{"formula": "NiSnF6", "sg": "R-3", "xc": "HSEsol", "remark": "without LO-TO splitting", "maximum zone-center phonon frequency (no LO-TO splitting) [cm-1]": 646}
{"formula": "Na2TlInBr4", "sg": "P2/m", "xc": "DFT-r2SCAN", "remark": "without LO-TO splitting", "maximum zone-center phonon frequency (no LO-TO splitting) [cm-1]": 152}
{"formula": "rocksalt gallium(III) phosphide", "xc": "PET-MAD-S 1.6 (machine-learned potential)", "remark": "without LO-TO splitting", "maximum zone-center phonon frequency (no LO-TO splitting) [cm-1]": 132, "expt.": "GaP (zinc blende, F-43m): highest zone-centre phonon = 367 cm⁻¹ (Raman spectroscopy)"}
{"formula": "TiPbF6", "sg": "Fm-3m", "xc": "DFT (LDA)", "remark": "without LO-TO splitting", "maximum zone-center phonon frequency (no LO-TO splitting) [cm-1]": 646}
{"formula": "Be2HgZnS4", "sg": "R3m", "xc": "DFT-r2SCAN", "remark": "without LO-TO splitting", "maximum zone-center phonon frequency (no LO-TO splitting) [cm-1]": 630}
{"formula": "M'-LuTaO4", "sg": "P2/c", "xc": "DFT-PBEsol", "remark": "without LO-TO splitting", "maximum zone-center phonon frequency (no LO-TO splitting) [cm-1]": 807}
{"formula": "CdSbP", "sg": "C2", "case": "+1% uniaxial strain along [100]", "xc": "B3LYP", "remark": "without LO-TO splitting", "maximum zone-center phonon frequency (no LO-TO splitting) [cm-1]": 408}
{"formula": "NiPdGe", "sg": "P4/nmm", "case": "+1.5% uniaxial strain parallel to [110]", "xc": "PET-OMat-S (machine-learned potential)", "remark": "without LO-TO splitting", "maximum zone-center phonon frequency (no LO-TO splitting) [cm-1]": 286}
{"formula": "ordered Mg0.5Zn0.5SiAs2", "sg": "I-4", "xc": "DFT-PBEsol", "remark": "without LO-TO splitting", "maximum zone-center phonon frequency (no LO-TO splitting) [cm-1]": 386}
{"formula": "Ti2SSeTe2", "sg": "Pm", "xc": "r2SCAN+D3(BJ)", "remark": "without LO-TO splitting", "maximum zone-center phonon frequency (no LO-TO splitting) [cm-1]": 344}
{"formula": "ordered Hf0.5Ti1.5MoPt", "sg": "I4mm", "xc": "DFT-PBEsol", "remark": "without LO-TO splitting", "maximum zone-center phonon frequency (no LO-TO splitting) [cm-1]": 299}
{"formula": "TaAlPb2O6", "sg": "Fm-3m", "case": "under an applied pressure of 3 GPa", "xc": "DFT-PBEsol", "remark": "without LO-TO splitting", "maximum zone-center phonon frequency (no LO-TO splitting) [cm-1]": 844}